DFT results

CsCl-type TiRu was studied in MS2, where its E_form equals -0.81 eV/atom. In the lab, TiRu (Pm-3m) shows a formation enthalpy of -154 kJ/mol, or -0.7981 eV/atom (calorimetry).

Within GGA-PBE, Li2Cu4BiAsO8 (P4mm) is found to have an E_form of -1.03 eV/atom.

YSc3InN5 (R3m) was studied in GGA-PBE (remark: doubtful: it includes the strain energy of another functional's geometry), where its E_form equals -1.39 eV/atom.

GaAs (No. 194) was studied in GGA-PBE, where its E_form equals -0.01 eV/atom. Measurements on GaAs (F-43m) find a formation enthalpy of -71 kJ/mol, or -0.368 eV/atom (298 K).

Within MACE-MPA-0 (machine-learned potential), NiPd3Ge4 (No. 6) is found to have an E_form of -0.40 eV/atom.

Na5InSe2S2 (No. 4) was studied in GGA-PBEsol, where its E_form equals -0.99 eV/atom.

NaLaZr2O6 (No. 51) (Pmma site ordering, fraction of unlike pairs = 67%) was studied in WC (remark: doubtful: it includes the strain energy of another functional's geometry), where its E_form equals -3.35 eV/atom.

TaOTe (No. 65) was studied in DFT-LDA (remark: doubtful: it includes the strain energy of another functional's geometry), where its E_form equals -1.35 eV/atom.

Ni6AlSn2 (No. 189) was studied in GGA-PBE, where its E_form equals -0.18 eV/atom.

AgAlSSe (No. 9) was studied in SCAN (remark: doubtful: it includes the strain energy of another functional's geometry), where its E_form equals -0.82 eV/atom.

Within GGA-PBEsol, Pb2HfTiO6 (No. 87) is found to have an E_form of -2.53 eV/atom.

Within vdW-DF2, Hf3Si3N8 (No. 174) (remark: doubtful: it includes the strain energy of another functional's geometry) is found to have an E_form of -1.36 eV/atom.

Cs2Rb2Cl3Br (No. 99) was studied in GGA-PBEsol (remark: doubtful: it includes the strain energy of another functional's geometry), where its E_form equals -1.94 eV/atom.

BaFe2PSb (No. 107) was studied in GGA-PBEsol, where its E_form equals -0.56 eV/atom.

Within PBE+D3(BJ), rhombohedral perovskite LaAlO3 (remark: doubtful: it includes the strain energy of another functional's geometry) is found to have an E_form of -3.43 eV/atom. In experiments on it, the formation enthalpy is -1801.6 kJ/mol, or -3.7345 eV/atom (perovskite, 298 K).

delta-NbN was studied in PBE+SOC (remark: doubtful: it includes the strain energy of another functional's geometry), where its E_form equals -0.98 eV/atom. In the lab, NbN (phase not stated) shows a formation enthalpy of -236.4 kJ/mol (298.15 K).